Calculated properties

| Formula | Space group | System | Method | Remark | top zone-centre optical mode [cm^-1] | experiment |
|---|---|---|---|---|---|---|
| AgCuZnGeTe4 | I-4 | - | PBEsol | without LO-TO splitting | 216 | - |
| Sc3SeS | P2/m | lattice fixed to that of In3SeS | SevenNet-0 (machine-learned potential) | without LO-TO splitting | 289 | - |
| BaAg2S2 | P-3m1 | - | r2SCAN | without LO-TO splitting | 255 | - |
| TlPbGaF6 | P3 | - | HSE06 | doubtful: it relaxed to a cell whose proportions differ from the given one's by over 8%; without LO-TO splitting | 513 | - |
| In2Al2NP3 | Pmm2 | -3% uniaxial strain along [010] | HSE06 | without LO-TO splitting | 663 | - |
| Rh2In3 | P-3m1 | P = 16 GPa | HSE06 | without LO-TO splitting | 243 | - |
| ordered Si0.5Sn0.5 | P3m1 | - | PBEsol | without LO-TO splitting | 345 | - |
| Ir2Al3 | P-3m1 | - | r2SCAN | without LO-TO splitting | 369 | - |
| GeSn2Se6 | C2/m | - | r²SCAN+rVV10 | without LO-TO splitting | 266 | - |
| RbCaSbI6 | P312 | +1.5% biaxial strain in the (0001) plane | PET-OMAD-S (machine-learned potential) | without LO-TO splitting | 178 | - |
| PdCu4 | I4/m | +2.25% [001] uniaxial strain, lateral dimensions fixed | PBEsol | without LO-TO splitting | 222 | - |
| MgCdGe2P4 | I-4 | - | PET-OMat-S (machine-learned potential) | without LO-TO splitting | 365 | - |
| Si-III | - | P = 8 GPa | LDA | without LO-TO splitting | 528 | Si (diamond cubic, Fd-3m) at ambient pressure: highest zone-centre phonon = 520 cm⁻¹ (single crystal, micro-Raman) |
| BaCdGa | P63/mmc | on the lattice of BaCdSn | PET-OMAD-S (machine-learned potential) | without LO-TO splitting | 117 | - |
| ordered HgSe0.25Te0.75 | I-42m | - | PET-OMAD-S (machine-learned potential) | without LO-TO splitting | 156 | - |
| NiAs-type AlAs | P63/mmc | -2.4% biaxial strain in the (0001) plane | LDA | without LO-TO splitting | 334 | unstrained AlAs (zinc blende, F-43m): highest zone-centre phonon = 363 cm⁻¹ (Raman) |
| Sr2Ag2NiO2Se2 | I4/mmm | - | PBEsol | without LO-TO splitting | 431 | - |
| MgZrIrRh | F-43m | - | PBEsol | without LO-TO splitting | 304 | - |
| L12 ZrPt3 | - | - | PBEsol | without LO-TO splitting | 178 | - |
| ordered Cs2Te0.5Se0.5 | P4/mmm | - | PET-OMAD-S (machine-learned potential) | without LO-TO splitting | 89 | - |
| La2AgAuIn2Ga4 | C2 | (001) in-plane biaxial strain of -1.6% | PBEsol | without LO-TO splitting | 242 | - |
| La2CoSn | R3m | - | PET-OMat-S (machine-learned potential) | without LO-TO splitting | 188 | - |
| MgRhNi2C | P4/mmm | - | PBEsol | without LO-TO splitting | 560 | - |
| Fr2Ga2P2O | C2/m | - | r2SCAN | without LO-TO splitting | 641 | - |
| TaMo4 | I4/m | (001) in-plane biaxial strain of +3.6%, no out-of-plane cell relaxation | HSE06 | without LO-TO splitting | 237 | - |
| rock-salt PbSe | Fm-3m | (110) in-plane biaxial strain of +2.4% | r2SCAN | without LO-TO splitting | 34 | unstrained PbSe (rock-salt, Fm-3m): zone-centre TO phonon = 5.5 meV |
| InGaAlN3 | Cm | - | r2SCAN | without LO-TO splitting | 709 | - |
| K2LiScI2Br4 | I4/m | (110) in-plane biaxial strain of +0.75% | PBEsol | without LO-TO splitting | 264 | - |
| ordered Zn0.5Hg0.5Se | Cm | +2% [001] uniaxial strain | r2SCAN | without LO-TO splitting | 202 | - |
| Sr3SeO6 | R-3 | - | r2SCAN | without LO-TO splitting | 724 | - |
| MgFePt2 | P4/mmm | (001) in-plane biaxial strain of +1%, no out-of-plane cell relaxation | PBEsol | without LO-TO splitting | 295 | - |
| AlSe | R-3m | - | r²SCAN+D3(BJ) | without LO-TO splitting | 466 | - |